Simulation summary

| crystal | symmetry | system | method | remark | result | measured |
|---|---|---|---|---|---|---|
| NaO3 | Imm2 | (100) surface, 9.3 Å film | r²SCAN | - | calculated band gap 0.00 eV | - |
| SrBi$_{2}$O$_{6}$ | P-31m, no. 162 | - | r²SCAN | - | a-axis length 5.572 angstrom; c-axis lattice parameter 5.366 angstrom | a = 5.541, c = 5.34 Å (diffraction) |
| Hf$_{4}$TiV$_{2}$N$_{7}$ | R3m, no. 160 | - | PET-OMat-S (machine-learned potential) | not the ground state | Hill shear modulus 140.3 GPa; isotropic Young's modulus in the Voigt–Reuss–Hill (VRH) scheme 352.0 GPa; elastic tensor component C$_{11}$ 404.9 GPa; elastic tensor component C$_{12}$ 146.6 GPa; elastic tensor component C$_{13}$ 157.8 GPa; elastic tensor component C$_{33}$ 418.1 GPa | - |
| SrMg$_{2}$As$_{2}$ | P-3m1, no. 164 | (11-20) face, film 17.6 angstroms in thickness | HISS | doubtful: it includes the strain energy of another functional's geometry | surface energy 0.86 J/m² | - |
| scandium chromite | Pnma, no. 62 | neutral vacancy on the chromium sublattice, 40 atoms/cell | r²SCAN+rVV10 | not the ground state | net spin magnetization integrated over the cell 18 μB; maximum local spin moment 2.516 μB | - |
| W4C3 | I4/mmm | N substituting for C (site 2 of 2), 1 in 15 | SG4 | - | density of states N(E) averaged over approximately E$_{F}$ ± 0.4 eV 0.398 states/eV per atom | - |
| Ti5C4N | R-3m | - | r²SCAN | - | a-axis length 3.048 angstrom; c-axis lattice parameter 37.29 angstrom | - |
| Sr$_{3}$NbFe$_{2}$O$_{9}$ | P-3m1, no. 164 | neutral vacancy on the strontium sublattice (site 1 of 2), 45-atom supercell, elemental reference states | r²SCAN | - | E$_{f}$ 7.36 eV | - |